BaAs$_2$O$_6$ in C2/c by DFT-r2SCAN → volume per atom 14 Å3/atom
cubic ZrCaF$_6$ by DFT-r2SCAN → enthalpy of formation -4.1 eV per atom
Fe3VO6 in R32 by r2SCAN+U → ρ 5.12 g/cm³
CuCa$_2$O$_2$Cl$_2$ in I4/mmm by r2SCAN+rVV10 → volume per atom 16 Å3/atom; vs experiment: volume = 15.99 Å³/atom (diffraction)